Calculated properties

YbZn2P2 (P-3m1)
functional: r²SCAN
remark: without LO-TO splitting
top optical phonon: 302 cm-1

SrMn6O11 (Cmc21)
functional: r2SCAN+U
remark: without LO-TO splitting
top optical phonon: 679 cm-1

V4SiSe4S4 (F-43m)
functional: r²SCAN
remark: without LO-TO splitting
top optical phonon: 438 cm-1

BaGa4O7 (C2/c)
functional: r²SCAN
remark: without LO-TO splitting
top optical phonon: 841 cm-1

C3H9Cl3GaOP (Cc)
functional: r2SCAN+rVV10
remark: without LO-TO splitting
top optical phonon: 3142 cm-1

CsP7 (Pbcm)
functional: r2SCAN+rVV10
remark: without LO-TO splitting
top optical phonon: 487 cm-1

ordered Cu2Cd0.5Zn0.5SnS4 (P-42m)
functional: r²SCAN
remark: without LO-TO splitting
top optical phonon: 356 cm-1

K2YbMgBi2 (P-4m2)
functional: r2SCAN+rVV10
remark: without LO-TO splitting
top optical phonon: 194 cm-1

La2O2Se (I4/mmm)
functional: r²SCAN
remark: without LO-TO splitting
top optical phonon: 447 cm-1

SrMn2AsP (I4mm)
functional: r²SCAN
remark: without LO-TO splitting
top optical phonon: 296 cm-1

calcium monocarboaluminate (Ca4Al2(CO3)(OH)12·5H2O)
functional: r2SCAN+rVV10
remark: without LO-TO splitting
top optical phonon: 3835 cm-1

ABW-type CsAlSiO4
functional: r²SCAN
remark: without LO-TO splitting
top optical phonon: 1127 cm-1

SrSn2F11 (Cmmm)
functional: r²SCAN
remark: has imaginary modes; without LO-TO splitting
top optical phonon: 614 cm-1

LiSrBS3 (Pnma)
functional: r²SCAN
remark: has imaginary modes; without LO-TO splitting
top optical phonon: 844 cm-1

Al2GeO4 (Ama2)
functional: r²SCAN
remark: without LO-TO splitting
top optical phonon: 1022 cm-1

ScAu (Pm-3m)
functional: r²SCAN
remark: has imaginary modes; without LO-TO splitting
top optical phonon: 143 cm-1

PdGeSe3 (C2/m)
functional: r2SCAN+rVV10
remark: without LO-TO splitting
top optical phonon: 312 cm-1

NbVO5 (P4/nmm)
functional: r²SCAN
remark: has imaginary modes; without LO-TO splitting
top optical phonon: 993 cm-1

CaSO4 (P6_422)
functional: r²SCAN
remark: without LO-TO splitting
top optical phonon: 1173 cm-1
lab value: CaSO4 (Cmcm): highest zone-centre phonon = 1160 cm⁻¹ (Raman)

CaScAlSiO6 (C2)
functional: r²SCAN
remark: without LO-TO splitting
top optical phonon: 972 cm-1

ordered SrSe0.8S0.2 (I4/mmm)
functional: r2SCAN+rVV10
remark: without LO-TO splitting
top optical phonon: 237 cm-1

ordered AgTe0.5SeS0.5 (Cc)
functional: r2SCAN+rVV10
remark: without LO-TO splitting
top optical phonon: 322 cm-1

TiS3 (P21/m)
functional: r2SCAN+rVV10
remark: without LO-TO splitting
top optical phonon: 569 cm-1
lab value: highest zone-centre phonon = 556 cm⁻¹ (monoclinic, 300 K, Raman spectroscopy)

BiAlF6 (R-3)
functional: r²SCAN
remark: without LO-TO splitting
top optical phonon: 595 cm-1